{"compound": "AuNi₂InSn₄", "space_group": "P-3m1", "system": "+1% biaxial strain in the (11-20) plane", "method": "HSE06", "volume [Å³ per atom]": 20.8}
{"compound": "Co₅Al₄", "space_group": "I4/mmm", "system": "-4.5% biaxial strain in the (001) plane, other dimensions held", "method": "PBEsol", "calculated band gap [eV]": 0.00}
{"compound": "Ni₇Ga", "space_group": "I4/mmm", "method": "PBEsol", "formation energy [eV per atom]": -0.15}
{"compound": "hafnium sesquioxide (Hf₂O₃)", "space_group": "C2/m", "system": "-0.75% uniaxial strain along [010]", "method": "r2SCAN", "lattice constant a [Å]": 5.401, "lattice constant b [Å]": 9.101, "lattice constant c [Å]": 5.429, "density [g/cm³]": 10.48, "mean distance to the nearest neighbour [Å]": 2.135, "shortest distance from Hf to its first shell of neighbours [Å]": 2.101}
{"compound": "C₁₂H₁₂N₂Te₂", "space_group": "P-1", "system": "+1.5% uniaxial strain along [001]", "experimental value": "unstrained C12H12N2Te2 (P-1): volume = 11.63 Å³/atom (93 K, diffraction)", "method": "r2SCAN+D3(BJ)", "volume [Å³ per atom]": 11.3}
{"compound": "CuPdAu7", "space_group": "P-31c", "method": "TM", "remark": "doubtful: it includes the strain energy of another functional's geometry", "formation energy [eV per atom]": -0.02}
{"compound": "Cs2SeCl2Br4", "space_group": "I4/mmm", "method": "WC", "remark": "doubtful: it includes the strain energy of another functional's geometry", "formation energy [eV per atom]": -1.25}
{"compound": "CoNi₃Fe₄", "space_group": "R3m", "method": "EAM (force field)", "shear modulus (Hill average) [GPa]": 48.79, "Young's modulus (Hill average) [GPa]": 131.6, "elastic constant C11 [GPa]": 258.8, "elastic constant C12 [GPa]": 104.6, "elastic constant C13 [GPa]": 72.34, "elastic constant C33 [GPa]": 284.0}
{"compound": "Rh₃VAs₄", "space_group": "Pm", "method": "PBEsol", "remark": "without LO-TO splitting", "highest zone-center phonon frequency [cm⁻¹]": 325}
{"compound": "LiYO₂", "space_group": "P4/nmm", "method": "MACE-MPA-0+D3(BJ) (machine-learned potential)", "elastic constant C11 [GPa]": 172.5, "elastic constant C12 [GPa]": 58.42, "elastic constant C13 [GPa]": 53.04, "elastic constant C33 [GPa]": 214.4, "elastic constant C44 [GPa]": -29.62}
{"compound": "NiTe2O6F2", "space_group": "P-3", "method": "r2SCAN+rVV10", "net magnetic moment [μB per atom]": 0.18}
{"compound": "LuGaCl₆", "space_group": "C2", "method": "rev-vdW-DF2", "remark": "doubtful", "hole mass (harmonic mean over directions) [m_e]": 1.752}
{"compound": "silicon(IV) oxide (SiO₂)", "space_group": "I4₁/amd", "experimental value": "SiO2 (amorphous, fused quartz): density = 2200 kg/m³ (298 K)", "method": "HSE06", "density [g/cm³]": 3.911, "mean distance to the nearest neighbour [Å]": 1.755, "lattice constant a [Å]": 3.482, "lattice constant c [Å]": 8.417, "shortest distance from Si to another atom [Å]": 1.755}
{"compound": "CsRbCu2SSe", "space_group": "Amm2", "method": "BLYP+D3", "mean electron effective mass [electron masses]": 0.41}
{"compound": "α-B", "space_group": "R-3m", "experimental value": "B (β-rhombohedral, R-3m): electron mass = 4.5 m_e", "method": "HSE03", "remark": "doubtful", "mean electron effective mass [electron masses]": 1.23}
{"compound": "La₂Pd₂Ag", "space_group": "Cmmm", "system": "-3% biaxial strain in the (001) plane, other dimensions held", "method": "CHGNet 0.3.0 (machine-learned potential)", "energy relative to the unstrained cell [meV/atom]": 22.95, "mean in-plane stress, positive in tension [GPa]": -5.353}
{"compound": "Ca₂La₂CuAgO₈", "space_group": "Amm2", "method": "r2SCAN", "volume [Å³ per atom]": 13.3}
{"compound": "Cd₃PbS₃Se", "space_group": "P4/mmm", "method": "PBEsol", "reflectance at 589 nm [%]": 41.37, "refractive index at 193 nm": 1.264, "extinction coefficient at 193 nm": 1.770}
{"compound": "Pb2H6Zn", "space_group": "P21/c", "method": "optB88-vdW", "lowest optical phonon at the zone centre (negative if imaginary) [cm⁻¹]": -67.33}
{"compound": "Ba₂Ag₃Se₂Te₂", "space_group": "I4/mmm", "method": "vdW-DF3-opt2", "density of states within about 0.2 eV of the Fermi level [states/eV per atom]": 0.139}
{"compound": "Ti₂Ta₂Se₇Te", "space_group": "Pm", "system": "-3% biaxial strain in the (001) plane, other dimensions held", "method": "rMS-RPBEl", "density of states within about 0.4 eV of the Fermi level [states/eV per atom]": 0.423}
{"compound": "Hf₃ZrO₂", "space_group": "C2/m", "method": "rMS-RPBEl", "remark": "doubtful: it includes the strain energy of another functional's geometry", "formation energy [eV per atom]": -1.68}
{"compound": "AgInSn", "space_group": "C2/m", "method": "HISS+SOC", "density of states within about 0.2 eV of the Fermi level [states/eV per atom]": 0.404}
{"compound": "SnSi2", "space_group": "Pmna", "system": "+3% uniaxial strain along [010]", "method": "r2SCAN", "density of states within about 0.4 eV of the Fermi level [states/eV per atom]": 0.136, "energy relative to the unstrained cell [meV/atom]": 6.496, "uniaxial stress, positive in tension [GPa]": 2.806}
{"compound": "Zn2GeVAs4", "space_group": "I-42m", "method": "PBEsol", "remark": "not the ground state", "net magnetic moment [μB per atom]": 0.12}
{"compound": "CuAgSi4Sb6", "space_group": "Cm", "method": "vdW-DF-cx", "density of states within about 0.4 eV of the Fermi level [states/eV per atom]": 0.199}
{"compound": "MnPd₂", "space_group": "C2/m", "method": "optPBE-vdW", "formation energy [eV per atom]": -0.24}
{"compound": "NbCu₃Al₈", "space_group": "C222", "system": "at 12 GPa", "method": "r2SCAN", "calculated band gap [eV]": 0.00}
{"compound": "La₄YZr₃Bi₂Sb₂", "space_group": "C2", "method": "PET-OMat-S (machine-learned potential)", "volume [Å³ per atom]": 29.6}
{"compound": "AuI", "space_group": "Cmcm", "experimental value": "AuI (P42/ncm): bulk modulus = 18.1 GPa (295 K, synchrotron powder XRD in a diamond-anvil cell to 3.3 GPa)", "method": "r2SCAN+D3(BJ)", "bulk modulus [GPa]": 14}
{"compound": "tricalcium dinitride (Ca₃N₂)", "space_group": "P6₃/mmc", "method": "DSH", "onset of strong absorption (10 per μm) [eV]": 3.218, "reflectance at 589 nm [%]": 16.29, "refractive index at 589 nm": 2.353, "extinction coefficient at 589 nm": 0.000, "refractive index at 193 nm": 1.234, "extinction coefficient at 193 nm": 0.792}
{"compound": "C₁₄H₈N₂", "space_group": "P2₁", "system": "at 3 GPa", "experimental value": "C14H8N2 (P21) at ambient pressure: volume = 10.79 Å³/atom (173 K, diffraction)", "method": "PET-MAD-S 1.6+D3(BJ) (machine-learned potential)", "volume [Å³ per atom]": 8.8}